Relaxed structures from a DFT study of Ga on Zr's site in Pb2ZrTiO6 (R3m)

They can include metastable forms and reference structures, such as a clean host or a free molecule. Learned potentials proposed many of the starting structures, and made any amorphous part.

A periodic cell (GaO36Pb12Ti6Zr5, charge -1), relaxed in HSE06 with forces of up to 0.16 eV/Å left:
60
Lattice="5.7339 -6.621 -4.7477 -2.867 8.2762 -4.7477 5.7339 6.621 4.7477" pbc="T T T"
O 4.26 2.423 -7.682
Ti 2.842 1.646 -6.22
O 5.746 -1.705 -5.27
O 4.296 0.83 -5.341
O 2.89 3.302 -5.326
O 4.328 5.745 -5.335
O 7.128 5.743 -5.34
O 1.426 5.827 -5.276
Pb 2.887 -1.621 -4.701
Pb 0.008 3.311 -4.711
Pb 5.736 3.342 -4.744
Zr 5.77 -0.006 -3.874
Zr 2.86 4.989 -3.864
Zr 8.614 5.012 -3.913
O 1.448 9.073 -2.953
O 7.255 -0.941 -2.869
O 4.219 -0.803 -2.878
O 5.753 1.75 -2.882
O 1.349 4.074 -2.881
O 4.41 4.127 -2.866
O 7.131 4.063 -2.881
O 2.874 6.732 -2.873
O 8.56 6.73 -2.881
O 4.207 9.063 -2.871
O 7.245 9.069 -2.864
Pb 5.986 -3.41 -2.46
Pb 0.022 6.912 -2.488
Pb 2.864 1.546 -2.37
Pb 8.589 1.893 -2.429
Pb 5.757 6.645 -2.417
Ti 2.873 -1.705 -1.464
Ti 8.589 -1.559 -1.456
Ti 0.024 3.329 -1.465
Ti 5.705 3.324 -1.489
Ti 2.91 8.254 -1.478
O 1.426 2.466 -0.55
O 4.334 2.48 -0.56
O 7.177 2.495 -0.573
O 10.035 2.483 -0.566
O 5.739 4.971 -0.577
O 1.429 7.48 -0.595
O 4.301 7.469 -0.562
O 7.178 7.452 -0.564
O 2.837 9.921 -0.596
O 2.884 0.049 -0.542
O 8.602 -0.037 -0.512
O 4.36 12.46 -0.492
Pb 0.09 0.097 0.005
Pb 5.594 0.08 -0.019
Pb 2.838 4.771 0.007
Ga 2.831 1.594 0.827
Zr 8.589 1.693 0.917
Zr 5.709 6.59 0.924
O 2.871 3.263 1.76
O 8.615 3.446 1.897
O 4.217 5.66 1.889
O 7.266 5.802 1.893
O 5.73 8.349 1.873
O 4.325 10.64 1.862
Pb 5.365 3.139 2.221
